Bi2Te2Se (P21/m), (010) surface, 6.5 Å film by HSE06 (remark: doubtful: the cell's symmetry or starting geometry may have kept it from a lower structure) -> calculated E_gap 0.93 eV; vs measured: bulk Bi2Te2Se (kawazulite, rhombohedral tetradymite-type, R-3m): band gap 0.28 eV (295 K, infrared transmission)
FrRbK2Cl4 (P2/m) by M06-SX -> calculated E_gap 5.93 eV
Ga2Po4Zn (I-42m) by SCAN0 -> calculated E_gap 0.74 eV
intermetallic LaYGa2(110) slab (P4/mmm), t_film = 15.3 Å by optB88-vdW -> calculated E_gap 0.00 eV
K3WS4 (I-43m) by PBEsol -> calculated E_gap 0.00 eV
intermetallic PtAu2(11-20) slab (P-3m1), t_film = 7.1 Å by r2SCAN -> calculated E_gap 0.00 eV
TiSi (titanium silicide) (Cmcm), (010)-oriented surface, t_film = 4.7 Å by PBEsol+DMFT -> calculated E_gap 0.00 eV; vs measured: bulk TiSi (Pnma): band gap 0 eV (metallic, no gap)
intermetallic Ta2Al(101) slab (I4/mcm), t_film = 13.9 Å by r2SCAN -> calculated E_gap 0.00 eV; vs measured: bulk Ta2Al (P42/mnm): band gap 0 eV (metallic, no gap)